Calculated properties

When the (110) surface of GaP (F-43m) is measured, the electron affinity is 3.74 eV ((110) face, photoemission ionisation energy less the band gap). LDA predicts that a (110)-oriented GaP surface (7.8-Å-thick slab) has an electron affinity χ of 4.4 eV.

GGA-PBE gives TaW₂ in P3̄m1, #164 a heat of formation of -0.1 eV atom⁻¹.

PBE+D3 predicts that the (010) surface of Mg4CdO5 in Immm (6.5 Å film) has an electron affinity χ of 2.5 eV.

HSE predicts that an atomically thin sheet of HfZr₂SeS₅ has a computed bandgap of 1.8 eV.

HSE06@PBE predicts that a slab cut parallel to the (001) plane of SiO₂ (t ≈ 7 Å, outermost O atoms replaced with Se) has a computed minimum direct band gap of 3.583 eV.

PET-MAD-S 1.6 (machine-learned potential) predicts that PbCdSSe in R3m, #160 has an elastic stiffness c44 of 7.60 GPa.

PET-OMat-S (machine-learned potential) predicts that a (112̄0)-oriented TaNbCN surface in R3m, #160 (6.3-Å-thick slab) has a surface energy of 2.5 J/m².

WC gives an atomically thin sheet of BiTaSe₄ a work function φ of 5.5 eV.

r²SCAN gives MoTaV2O8 in Cm a mean atomic volume of 13 Å^3/atom.

GGA-PBE gives a (112̄0)-oriented WC-type NbN surface (8.9-Å-thick slab) a surface energy of 2.9 J/m².

GGA-PBE gives C(N) (site 1 of 2) in β-Si₃N₄ (1 of 16 replaced) a total spin moment per cell of 1 μ_B and a maximum site-projected spin moment of 0.359 μ_B.

GGA-PBE predicts that the (11-20) surface of Al2CTe in R3m (5.4 Å film) has an electron affinity χ of 4.2 eV.

PET-OMat-S (machine-learned potential) gives PdAuSn8 in C222 a compression modulus of 50 GPa.

r²SCAN predicts that In₆P₂SbAs₃ in Pm, #6 has a computed bandgap of 0.0 eV.

r²SCAN predicts that a (010)-oriented ZrMo₂N₃ surface in Cmc2₁, #36 (7.5-Å-thick slab) has a DOS within ~0.2 eV of EF of 0.548 states/eV per atom.

r²SCAN predicts that neutral v(Al) (site 3 of 3) in InGa₂Al₃N₆ in Cm, #8 (36-atom simulation cell, with respect to the elemental phases) has a defect formation enthalpy ΔHf of 9.4 eV.